First-principles data

Crystal	Symmetry	Case	Theory	Remark	Result	measured
Cd3N	P-6m2	-	PBEsol	-	volume 17.5 Å3/atom	-
C14H4S12	P2_1	-	DD-r²SCANH	-	calculated minimum direct band gap 3.007 eV	-
NbSn3Se8	P3m1	-	LDA	doubtful: the average over energy may be far from the value at the Fermi level itself, and can even change the other way	mean density of states in a window of roughly ±0.4 eV centred on EF 0.258 states/eV per atom	-
TaV2Si6	C222	external pressure of 7.5 GPa	PBEsol	-	volume 12.7 Å3/atom	-
TiAu4	I4/m	-1% (001) biaxial strain	HSEsol	doubtful: the average over energy may be far from the value at the Fermi level itself, and can even change the other way	mean density of states in a window of roughly ±0.2 eV centred on EF 0.376 states/eV per atom	-
Fe2GaC	P-6m2	-3% (10-10) biaxial strain	PET-OMat-S (machine-learned potential)	-	energy difference ΔE with respect to the unstrained lattice 17.67 meV per atom; mean in-plane stress σ∥ (positive = tensile) -9.194 GPa	-
KRb3Li4Te4	P-1	-	HSE06	-	formation energy per atom -1.19 eV/atom	-
W3TaSi8	Cmmm	-	LDA	-	mean density of states in a window of roughly ±0.4 eV centred on EF 0.208 states/eV per atom	-
AmS2	P2_1/m	-	PBEsol	not the ground state	magnetization M 0.00 Bohr magnetons per atom	-
Ti6Tl2O	Fm-3m	-	r2SCAN	-	ρ_calc 8.080 g/cm3; mean NN distance 2.352 Å; unit-cell parameter a 8.365 Å; ⟨d⟩ from the Tl site to its 12 NNs 2.959 Å	-
SrMgSb	I4/mmm	-	HSE06	-	calculated band gap 0.00 eV	-
TiMnCrO6	P312	-	r2SCAN	not the ground state; doubtful: the cell's symmetry or starting geometry may have kept it from a lower structure	mean density of states in a window of roughly ±0.2 eV centred on EF 0.375 states/eV per atom	-
SnIn2Se4	R-3m	-	rev-vdW-DF2	-	mean density of states in a window of roughly ±0.2 eV centred on EF 0.109 states/eV per atom	-
Pt2PbGa2	P6_3/mmc	-	MACE-MPA-0 (machine-learned potential)	-	formation energy per atom -0.48 eV/atom	-
AuZn	P2_1/m	-	r2SCAN	-	ρ_calc 13.89 g/cm3; mean NN distance 2.693 Å; unit-cell parameter a 5.018 Å; b-axis lattice constant 4.515 Å; c-axis lattice parameter 5.535 Å; β (conventional cell) 90.01 deg	-
C8H32N4O16P4	I-4	external pressure of 2 GPa	HSE06+D3(BJ)	doubtful	harmonic mean of the directional hole effective masses 7.056 m0	-
Ti2Rh2Co2ZnAl	P-4m2	P-4m2 ordering, 100% unlike pairs	SevenNet-l3i5 (machine-learned potential)	-	volume 13.5 Å3/atom	-
AgCuZnGeTe4	I-4	-2% (001) biaxial strain	SOGGA	-	volume 27.4 Å3/atom	-
In2Pb	Fm-3m	-	LDA	-	volume 30.9 Å3/atom	-
CuAg	Pmma	-	LDA	-	volume 13.5 Å3/atom	-
C7H10Se5	P1	-	rVV10	doubtful	effective mass of electrons 3.55 m0	-
SrTaSbO6	P312	-	MACE-MPA-0 (machine-learned potential)	-	C44 30.21 GPa; Poisson's ratio (Hill) 0.285; vL (polycrystal) 4.794 km/s; shear sound speed (polycrystalline) 2.631 km/s; Debye temperature ΘD from the average sound velocity 353.4 K	-
VRuFe2	P4/mmm	-	PBEsol+DMFT	-	largest long-lived d-shell local moment in the paramagnetic state 0.830 μB; instantaneous d-shell moment (maximum over sites) 1.974 μB; ratio of the quasiparticle effective mass to the band mass 1.947	-
AlBAs2	R3m	-	r2SCAN	-	incompressibility 94 GPa	-
cubic CaSiO3 perovskite	Pm-3m	-	PBEsol	-	volume 9.1 Å3/atom	CaSiO3 (P-1): volume = 12.56 Å³/atom (diffraction)
HfMn2Ni9	I4/mmm	I4/mmm ordering, 56% unlike pairs	PBEsol	-	magnetization M 0.71 Bohr magnetons per atom	-
Mg4PdZn2	R-3m	cell parameters taken from Mg4PdAu2	r²SCAN+SOC	-	mean density of states in a window of roughly ±0.2 eV centred on EF 0.299 states/eV per atom	-
Na2LiFeH6	P-3m1	spiral magnetic structure, 120° turn angle	vdW-DF-cx	-	highest spin moment of any atom 1.087 μB; relative energy ΔE (FM start = 0) 2.494 meV per Fe atom	-
Zr2Mn3Ga	R-3m	at 5 GPa	r2SCAN	-	mean density of states in a window of roughly ±0.2 eV centred on EF 0.808 states/eV per atom	-
Pd5Ag	C2/m	+1% (001) biaxial strain	HISS	-	mean density of states in a window of roughly ±0.2 eV centred on EF 0.913 states/eV per atom	-
Pd2Bi	Cmc2_1	-	r2SCAN	-	Debye temperature ΘD from the average sound velocity 185.7 K	-
LiTaO3	R-3c	-	r²SCANh	-	calculated minimum direct band gap 4.629 eV	LiTaO3 (R3c): smallest direct gap = 4.9 eV (298 K)